crystal; space group; system; experiment; theory; remark; result
Ga3MgCa4; P4/mmm; substitutional Ge on the Ga site (site 1 of 3), 1 out of 12; -; DFT-HSE06; -; electronic DOS in a window of about ±0.4 eV centered on the Fermi energy 0.373 states/eV per atom
BaCa3La2N4; Pm; -; -; r²SCAN+D3(BJ); -; atomic volume 23.2 Å3/atom
MnTlCs2Cl6; -; (110) film, roughly 8 angstroms thick, using the ordered phase's crystallographic axes, outermost chlorine atoms replaced by fluorine; -; HSEsol; -; E_vac − E_VBM 6.31 eV
(110) AgPt5 surface; P4/mmm; film 7.8 angstroms in thickness; -; DFT-HSE06; doubtful: it includes the strain energy of another functional's geometry; surface energy γ 1.74 J m-2
Ga; Cmcm; -; Ga (Cmce): band gap 0 eV (a metal, no gap); SCAN; -; calculated band gap E_g 0.00 eV
UIrSi3; I4mm; (100) surface, 6.2 Å film; -; DFT-PBEsol; -; "electronic DOS in a window of about ±0.2 eV centered on the Fermi energy 1.648 states/eV per atom; spin polarization near E_F 63.68 %; maximum site-projected spin moment 2.061 μB"
Al2Cu4Ti3; P-3m1; substitutional Cd on the Al site, 1 out of 8; -; BEEF-vdW; -; "electronic DOS in a window of about ±0.4 eV centered on the Fermi energy 0.599 states/eV per atom; spin polarization near E_F 14.59 %; total spin moment m_s of the cell 6.077 μB; maximum site-projected spin moment 0.658 μB"
Nb2CSe2; -; substitutional Si on the C site in a sheet, 1 out of 9; -; DFT-r2SCAN; doubtful; work function Φ 5.21 eV
Hg2Ca3As4; C2/m; -; -; DFT (LDA); -; electronic DOS in a window of about ±0.4 eV centered on the Fermi energy 0.143 states/eV per atom
BaVS3; Cmc21; (010) surface, 5.7 Å film; -; DFT-HSE06; -; net magnetization 0.20 μB/atom
VTl2ClF5; I4mm; -; -; DFT-r2SCAN; -; net magnetization 0.11 μB/atom
Rh2CoAl; Fm-3m; (110) surface, 6.3 Å film; -; DFT-r2SCAN; -; calculated band gap E_g 0.00 eV